Computed values

According to DFT-LDA, 1T-titanium diselenide (+1.5% strain applied along the [11-20] axis) has a calculated band gap of 0.00 eV. As measured, unstrained TiSe2 (1T, normal state (1x1x1), P-3m1) has a band gap of 0.08 eV (300 K, ARPES).

According to PET-OMat-S (machine-learned potential), Ni2Cu4Al9 (space group P-3m1) has a bulk modulus B of 114 GPa.